When BaSr2Pd2 (100) in Cmc21 (t_film = 6.7 Å) is calculated with SevenNet-0 (machine-learned potential), the surface energy is 0.4 J/m². When VPt4S3Se7 in Cm is calculated with r2SCAN+D3(BJ), the formation energy is -0.5 eV per atom. We ran r²SCAN on Mo replacing Sn in NiAs-type SnCu in P63/mmc (on 1 of 16 sublattice sites) and found that its density of states within about 0.4 eV of the Fermi level is 0.356 states/eV per atom, its spin polarisation near the Fermi level is 0.75 %, its net spin moment of the cell is 2.987 μB and its largest spin moment on one atom is 2.451 μB. When neutral antisite Pt on the Ge sublattice (next to 3 Pd and 6 Pt) in PdPtGe in P31m (relative to the pure elements, supercell of 27 atoms) is calculated with PBEsol, the formation energy is 3.3 eV. We ran r²SCAN on Hf4ZnAlN2 (11-20) in P-6m2 (t_film = 4.8 Å) and found that its mean distance to the nearest neighbour is 2.267 Å, its distance between the film's outermost nuclei is 3.160 Å and its shortest distance between two atoms is 2.068 Å. When ZrNH (110) in F-43m (t_film = 8.8 Å) is calculated with TASK, the electron affinity is 2.0 eV. We ran TPSS on Sb substituting for Mg in orthorhombic MgSiN2 in Pna21 (1 in 8) and found that its theoretical widest gap near the Fermi level is 0.945 eV and its theoretical gap between filled and empty levels is 0.266 eV. As measured, undoped MgSiN2 (wurtzite-type superstructure, orthorhombic, Pna21) has a band gap of 5.6 eV (powder, X-ray absorption and emission spectroscopy). We ran r²SCAN on ScAgGe (10-10) in P-62m (t_film = 7.9 Å) and found that its density of states within about 0.2 eV of the Fermi level is 0.513 states/eV per atom.